First-principles data

compound; space group; case; lab value; method; result
α-Al4SiC4; -; -1.5% biaxial strain in the (0001) plane; unstrained Al4SiC4 (hexagonal wurtzite-type Al4SiC4, P63mc): smallest direct gap 3.2 eV (phase modulated spectroscopic ellipsometry); DFT-PBEsol; computed smallest direct gap 1.702 eV
monoclinic Cd2Si2P3As; C2; -; -; DFT-HSE06; computed smallest direct gap 1.933 eV
SeO2; P42/mbc; +0.75% shear strain between [110] and [001]; -; HISS; computed smallest direct gap 6.126 eV
rhombohedral MgCd2WO6; R3; -; -; DFT-HSE06; "computed smallest direct gap 4.132 eV; hole mass (harmonic mean over directions) 2.322 m_e"
trigonal BeS; P-3m1; -; -; r²SCAN+rVV10; computed smallest direct gap 5.181 eV
SrPbHgO2ICl; Cm; -; -; mBJ; computed smallest direct gap 3.870 eV
orthorhombic KTlSeS; Ima2; -; -; WC; computed smallest direct gap 1.233 eV
rhombohedral Zr3SeS5; R3; +0.5% biaxial strain in the (0001) plane; -; DD-RSH-CAM; computed smallest direct gap 2.319 eV
monoclinic RbNaGe2H6; Pm; -; -; SCAN0; computed smallest direct gap 3.812 eV
monoclinic PbZn3TeSSe2; Cm; -; -; DFT-HSE06; computed smallest direct gap 2.503 eV
monoclinic Ba6Se3TeS2; C2/m; -; -; DFT-HSE06; computed smallest direct gap 2.705 eV
tetragonal B2AsN; P-4m2; +0.5% biaxial strain in the (001) plane; -; DFT-HSE06; "computed smallest direct gap 0.666 eV; energy relative to the unstrained cell 0.695 meV/atom; mean in-plane stress, positive in tension 2.326 GPa"
Ga3PAs2; Cmc21; -; -; PBEsol+D3; computed smallest direct gap 0.901 eV
rhombohedral Cu2TeBr6; R-3; -; -; M05; computed smallest direct gap 3.659 eV
RbZnP; P63/mmc; -; -; DFT-r2SCAN; computed smallest direct gap 1.101 eV
rhombohedral ZnHOF; R3m; started as R3m; -; GW (G₀W₀@r²SCAN); computed smallest direct gap 6.191 eV